Computed values

When SnICl (P63mc) is calculated with r2SCAN, the calculated energy band gap is 2.56 eV. When Li3RhF6 (R3) is calculated with HSE06, the calculated energy band gap is 4.70 eV. When potassium nitrite (P21/c) is calculated with r2SCAN, the calculated energy band gap is 2.95 eV. When Tm3Co11B4 (P6/mmm) is calculated with r2SCAN (remark: 4f levels left out), the calculated energy band gap is 0.00 eV. When rhodium tribromide (C2/m) is calculated with HSE06, the calculated energy band gap is 2.51 eV. We ran HSE06 on half-Heusler ZrIrAs (F-43m) and found that its calculated energy band gap is 1.13 eV. We ran HSE06 on hafnium nitride iodide (Pmmn) and found that its calculated energy band gap is 2.60 eV. We ran HSE06+D3 on ordered ZnPSe0.5S2.5 (P-1) and found that its calculated energy band gap is 3.07 eV. When Cs2 In1 Na3 O4 (Ibam) is calculated with HSE06, the calculated energy band gap is 3.52 eV. When β-magnesium diphosphate (C2/m) is calculated with DD-r2SCANH, the calculated energy band gap is 9.91 eV. We ran HSE06 on lithium orthotantalate (C2/m) and found that its calculated energy band gap is 5.20 eV. As measured, Li3TaO4 (alloy, Fm-3m) has a band gap of 4.65 eV. We ran HSE06 on As1 Li1 S4 Sr1 (I-4) and found that its calculated energy band gap is 2.08 eV. When ordered BeTe0.5Se0.5 (R3m) is calculated with HSE06, the calculated energy band gap is 2.49 eV. When wurtzite gallium(III) arsenide is calculated with HSE06, the calculated energy band gap is 1.35 eV. In the lab, GaAs (F-43m) shows a band gap of 1.42 eV (296 K, photoluminescence peak). When Se4 Sn1 Sr3 (R-3m) is calculated with HSE06, the calculated energy band gap is 2.07 eV. When Be4TeSe3 (R3m) is calculated with HSE06, the calculated energy band gap is 2.57 eV. We ran r2SCAN on Au4 Mg1 Mn1 Zn2 (R-3m) and found that its calculated energy band gap is 0.00 eV. We ran HSE06 on RbI5 (Cc) and found that its calculated energy band gap is 2.15 eV. When rubidium molybdate (Pnma) is calculated with r2SCAN, the calculated energy band gap is 5.04 eV. When O3 Sb1 Tl3 (P21/c) is calculated with r2SCAN+rVV10, the calculated energy band gap is 0.98 eV. When Ba2 Br3 Cl2 Cs1 (P21/c) is calculated with r2SCAN+rVV10, the calculated energy band gap is 5.23 eV. When monoclinic GaAlO3 (C2/m) is calculated with HSE06, the calculated energy band gap is 5.14 eV. In experiments on GaAlO3 (alloy, R-3c), the band gap is 6.45 eV (film, XPS energy-loss onset). We ran vdW-DF-cx on BaHF (Pnma) and found that its calculated energy band gap is 3.84 eV. We ran DD-r2SCANH with spin-orbit coupling on Cu3 Mg1 Sc1 Se4 (P-43m) and found that its calculated energy band gap is 2.62 eV. We ran r2SCAN on BiScO4 (P2/c) and found that its calculated energy band gap is 1.56 eV. We ran r2SCAN+rVV10 on O2 Ra1 Rb2 (P-3m1) and found that its calculated energy band gap is 1.55 eV. When As2 O6 Pb1 (P63/mcm) is calculated with G0W0 with spin-orbit coupling, the calculated energy band gap is 4.64 eV. When magnesium dichloride (R-3m) is calculated with HSE06+D3, the calculated energy band gap is 7.06 eV. In experiments on MgCl2 (R-3m), the band gap is 9.2 eV. When Cd1 O4 Sb2 (Pbcn) is calculated with HSE06, the calculated energy band gap is 3.47 eV. We ran r2SCAN+rVV10 on I6 Po1 Rb2 (Fm-3m) and found that its calculated energy band gap is 1.64 eV. We ran HSE06 on Cu1 O8 Ta3 (C2/c) and found that its calculated energy band gap is 2.09 eV. When Pd5TlAs (P4/mmm) is calculated with r2SCAN, the calculated energy band gap is 0.00 eV.